Calculations on CaPd5 [No. 191] with DFT-r2SCAN yield a cell volume per atom of 17.9 A^3/atom. Experimentally, CaPd5 (P6/mmm) has a volume of 16.15 Å³/atom (diffraction).

With DFT-r2SCAN, we obtain for C15b CaMgNi4 a bulk modulus K of 117 GPa.

Calculations on Ti2VO5 [No. 9] with r²SCAN+U yield a theoretical bandgap energy of 0.54 eV.

Calculations on Cs2MgBr4 [No. 139] with DFT-r2SCAN yield a formation enthalpy of -1.93 eV/atom.

With r²SCAN+rVV10, we obtain for Sn15ReTe16 [No. 160] (remark: the magnetic order is undecided) a net magnetization of 0.03 μ_B/atom.

Calculations on MgO [No. 225] with DFT-r2SCAN yield a density of 3.60 g/cm^3, a formation energy with respect to competing phases of -1570 meV atom⁻¹ and an atomisation energy per atom of 5.25 eV/atom. Experiment gives it a density of 3.56 g/cm³ (periclase, listed as specific gravity) and a cohesive energy of 242 kcal/mol, or 5.25 eV per atom (heat of vaporization).

With RPBE, we obtain for the (0001) surface of Co3Ru [No. 187] an E_ads(H) from RPBE of -0.43 eV, a CO adsorption energy using the revised PBE functional of Hammer, Hansen and Nørskov of -1.594 eV and a RPBE-calculated ΔE_ads(H) − ΔE_ads(CO) of 1.17 eV.

With DFT-r2SCAN, we obtain for GdYAl4 [F-43m] a bulk modulus K of 83 GPa.

With DFT-r2SCAN, we obtain for the neutral La vacancy in LaRuSi2 [No. 11] a vacancy-induced change in total magnetic moment of 0.00 Bohr magnetons.

With r²SCAN+rVV10, we obtain for PrSbO4 [No. 14] a cell volume per atom of 13.4 A^3/atom.

Calculations on SrAlSiN3 [No. 4] with DFT-r2SCAN yield a formation enthalpy of -1.47 eV/atom.

With derived from HSE06, and from the study of doping limits (r²SCAN+rVV10, against HSE06's band edges), we obtain for defect chalcopyrite ZnGa2Te4 [No. 82] an energy difference between the n-type and p-type doping limits of 0.93 eV.